Computed values

| compound | symmetry | expt. | method | result |
|---|---|---|---|---|
| Tl4NpO5 | I4/m, No. 87 | - | r2SCAN+U | largest on-site spin moment (sphere-integrated) 1.05 μ_B |
| SrFe(TeO3)2 | C2/c | - | r2SCAN+U | largest on-site spin moment (sphere-integrated) 3.38 μ_B |
| Rh2CrGa | Fm-3m, No. 225 | - | r2SCAN meta-GGA | largest on-site spin moment (sphere-integrated) 2.93 μ_B |
| MnSn2 | Fddd | MnSn2 (I4/mcm): ordered moment 2.33 μB (for Mn, neutron diffraction) | r2SCAN meta-GGA | largest on-site spin moment (sphere-integrated) 3.48 μ_B; splitting between spin-up and spin-down bands averaged over the top 1 eV of filled states 0.145 eV; mean spin splitting ⟨ΔEs⟩ of the empty bands (lowest 1 eV) 0.13 eV; energy by which the best altermagnetic configuration is favored over the best non-altermagnetic one 51 meV per magnetic atom |
| CsAcCoO4 | P21/m, No. 11 | - | r2SCAN+U | largest on-site spin moment (sphere-integrated) 2.93 μ_B |
| RuZn3 | I4/mmm, No. 139 | - | r2SCAN meta-GGA | largest on-site spin moment (sphere-integrated) 0.72 μ_B |
| Gd3ZrO | Pm-3m, No. 221 | - | r2SCAN meta-GGA | largest on-site spin moment (sphere-integrated) 7.06 μ_B |
| NbCo3 | P63/mmc, No. 194 | - | r2SCAN meta-GGA | largest on-site spin moment (sphere-integrated) 1.22 μ_B; energy by which the best altermagnetic configuration is favored over the best non-altermagnetic one -21 meV per magnetic atom |
| GdNiGe | Pnma | - | r2SCAN meta-GGA | largest on-site spin moment (sphere-integrated) 7.07 μ_B; energy by which the best altermagnetic configuration is favored over the best non-altermagnetic one -6.0 meV per magnetic atom |
| Ti2VSb | Ama2 | - | r2SCAN meta-GGA | largest on-site spin moment (sphere-integrated) 1.47 μ_B; energy by which the best altermagnetic configuration is favored over the best non-altermagnetic one -64 meV per magnetic atom |
| YFeC2 | Cc, No. 9 | - | r2SCAN meta-GGA | largest on-site spin moment (sphere-integrated) 1.55 μ_B; splitting between spin-up and spin-down bands averaged over the top 1 eV of filled states 0.180 eV; mean spin splitting ⟨ΔEs⟩ of the empty bands (lowest 1 eV) 0.22 eV; largest transport spin polarization 14 %; energy by which the best altermagnetic configuration is favored over the best non-altermagnetic one 6.0 meV per magnetic atom |
| Y2MnRh4Ge3 | P-4m2, No. 115 | - | r2SCAN meta-GGA | largest on-site spin moment (sphere-integrated) 3.66 μ_B |